Formula	Symmetry	Theory	Bulk modulus [GPa]	measured
CdSb-type ZnSb	-	rVV10	46	bulk modulus = 54.75 GPa (single crystal, 300 K, Hill average of ultrasonic elastic constants)
BaB6	Pm-3m	BEEF-vdW	145	-
scheelite-type BaWO4	-	optB88-vdW	64	bulk modulus = 52 GPa (scheelite, 300 K, powder x-ray diffraction under pressure)
BIBO (BiB3O6)	-	MS2, Reuss's bound, as under hydrostatic pressure	26	bulk modulus = 38 GPa (high-pressure powder XRD)
NbFeSb half-Heusler	-	PBE0	193	-
layered LiCoO2	R-3m	AM05	153	bulk modulus = 149 GPa
TmPO4	I4_1/amd	BEEF-vdW, Reuss's bound, as under hydrostatic pressure	135	bulk modulus = 135 GPa (zircon, high-pressure powder XRD)
cubic MnV2O4	-	BEEF-vdW	160	-
Ni3Sn4	C2/m	PBE0	118	-
rock-salt BaS	-	PET-MAD, Reuss's bound at 300 K, on a structure that the potential relaxed and DFT didn't	43	bulk modulus = 55.1 GPa (diamond-anvil powder XRD)
Be2SiO4	R-3	rVV10	177	bulk modulus = 212.8 GPa (phenacite, single crystal, 298 K, adiabatic)
hexagonal TaB2	-	vdW-DF3-opt2	311	bulk modulus = 336.3 GPa (AlB2-type hexagonal, powder, equation of state from high-pressure X-ray diffraction)